First-principles data

PBEsol gives scandium cobalt phosphide (ScCoP) (Pnma) a calculated band gap of 0.00 eV.

HSE06 gives vanadium oxide (V2O5) (Cmcm) a calculated band gap of 1.87 eV. Experiment gives V2O5 (orthorhombic layered (Pmmn)) an optical gap of 2.38 eV (optical reflectance).

HSE06 gives silver indium rhodium fluoride (Ag2InRhF8) (P-1) a calculated band gap of 2.98 eV.

PBEsol predicts that thallium iron vanadium sulfide (TlFeVS4) (I222) has a calculated band gap of 0.08 eV.

G0W0 with spin-orbit coupling gives GaSi3P (Cc) a calculated band gap of 1.35 eV.

DD-r²SCANH with spin-orbit coupling predicts that KNa2CuO2 (I4mm) has a calculated band gap of 4.94 eV.

HSE06 gives zirconium titanium sulfide (ZrTi2S6) (C2/m) a calculated band gap of 1.09 eV.

r²SCAN+rVV10 gives Cs3Ge3BrCl8 (Cm) a calculated band gap of 1.83 eV.

HSE06 predicts that Cs2TiBr6 (Fm-3m) has a calculated band gap of 2.76 eV. In the lab, it shows a band gap of 1.8 eV (vacancy-ordered perovskite, direct).

HSE06 predicts that Lu2AgAuO4 (P2/m) has a calculated band gap of 3.52 eV.

r²SCAN+rVV10 predicts that NiSc6Cl10 (P-1) has a calculated band gap of 0.65 eV.

G0W0 with spin-orbit coupling gives KICl4 (I4/mcm) a calculated band gap of 4.66 eV.

DD-RSH-CAM with spin-orbit coupling predicts that rhombohedral SnCdO3 has a calculated band gap of 3.96 eV. In the lab, it shows a band gap of 3.07 eV (ilmenite).

HSE06 predicts that magnesium fluoride (MgF2) (P-31m) has a calculated band gap of 9.47 eV. In experiments on MgF2 (P42/mnm), the band gap is 12.0 eV.

HSE06 predicts that Y2CI2 (P-3m1) has a calculated band gap of 1.15 eV.

HSE06+D3 predicts that Pd3P2S8 (P-3m1) has a calculated band gap of 2.60 eV. As measured, it has a band gap of 2.0 eV (trigonal layered kagome, single crystal, optical transmittance).